W2S3Se in #6 was studied in GFN1-xTB (tight binding), where its volume equals 17.4 Å^3/atom.
GeSi4 in #74 was studied in GFN1-xTB (tight binding), where its volume equals 22.4 Å^3/atom.
Bi2Co2Al2O9 in Pbam was studied in PBE+U, where its volume equals 12.2 Å^3/atom.
Within PBE+D3, LiBaBi in #189 (uniaxial [0001] strain of +1%) is found to have a volume of 34.1 Å^3/atom.
Ca3PCl3 perovskite was studied in PET-OMAD-S+D3(BJ) (machine-learned potential), where its volume equals 24.4 Å^3/atom. In experiments on it, the volume is 26.22 Å³/atom (diffraction).
Within PET-OMat-S (machine-learned potential), HfNbO4 in R-3m is found to have a volume of 10.8 Å^3/atom.
Fe in I4/mmm was studied in MEAM (force field) (remark: doubtful), where its volume equals 11.8 Å^3/atom. Experiment gives Fe (Im-3m) a volume of 11.64 Å³/atom (10 K, diffraction).
AlBN2 in #25 (at 3 gigapascals) was studied in rev-vdW-DF2, where its volume equals 10.9 Å^3/atom.
Al3PAs2 in #44 (uniaxial [100] strain of +1%) was studied in revPBE, where its volume equals 23.1 Å^3/atom.
Within DFT (PBE), CoNiSi4 in #12 (uniaxial [001] strain of -1.5%) is found to have a volume of 13.0 Å^3/atom.
AgAl5 in C2/m was studied in EAM (force field), where its volume equals 16.6 Å^3/atom.
In8WSSe6 in #156 was studied in rVV10, where its volume equals 29.4 Å^3/atom.
ZrNbC2 in #166 was studied in DFT (PBE), where its volume equals 12.1 Å^3/atom.
Ga3AlO6 in #8 (uniaxial [010] strain of +0.8%) was studied in DFT (PBE), where its volume equals 10.6 Å^3/atom.
Within MACE-MPA-0 (machine-learned potential), Cu5In in #187 is found to have a volume of 14.3 Å^3/atom.
Within PET-MAD-S 1.6+D3(BJ) (machine-learned potential), Ga2TeSe in #156 is found to have a volume of 27.3 Å^3/atom.
HfZr3O8 in #121 was studied in SevenNet-0+D3(BJ) (machine-learned potential), where its volume equals 11.4 Å^3/atom.
Within PET-OMAD-S (machine-learned potential), HgZnSSe in P3m1 is found to have a volume of 23.7 Å^3/atom.
barium iron tantalate (Ba2FeTaO6) in #225 was studied in DFT (PBEsol), where its volume equals 13.3 Å^3/atom.
Within GFN1-xTB (tight binding), W3MoS8 in #187 (+3% biaxial strain parallel to (0001)) is found to have a volume of 18.0 Å^3/atom.
PdGeAs in #216 was studied in MACE-MPA-0 (machine-learned potential), where its volume equals 18.9 Å^3/atom.
Within DFT (PBEsol), zirconium(IV) oxide (ZrO2) in #152 is found to have a volume of 25.1 Å^3/atom. When ZrO2 (P21/c) is measured, the volume is 11.88 Å³/atom (diffraction).
Al4P2AsSb in Cm (+3% uniaxial strain along [010]) was studied in PET-OMAD-S (machine-learned potential), where its volume equals 23.3 Å^3/atom.
barium cuprate (BaCuO2) in #51 was studied in MACE-MPA-0 (machine-learned potential), where its volume equals 16.3 Å^3/atom.
Within DFT (PBEsol), In2AsP in #156 (+2% biaxial strain parallel to (0001)) is found to have a volume of 27.6 Å^3/atom.
LiFeNO4 in Pnma was studied in MACE-MPA-0 (machine-learned potential) (remark: not the ground state), where its volume equals 9.7 Å^3/atom.
Within Tersoff (force field), SiGe in #8 is found to have a volume of 21.3 Å^3/atom.
Pb3HfNb2O9 in #65 was studied in DFT (LDA), where its volume equals 13.1 Å^3/atom.
Within MACE-MPA-0 (machine-learned potential), MgCdZnO3 in #44 (uniaxial [100] strain of +1.5%) is found to have a volume of 13.8 Å^3/atom.
Within PET-OMAD-S (machine-learned potential), Ag5InSn2 in Pmm2 is found to have a volume of 19.3 Å^3/atom.
Within DFT (PBEsol), La2ScRuO6 in P4/mmm (at 1.5 GPa) is found to have a volume of 12.4 Å^3/atom.
Within PET-OMAD-S (machine-learned potential), GaAl2N3 in #8 (ordered Cm structure with 39% unlike-atom pairs) is found to have a volume of 10.8 Å^3/atom.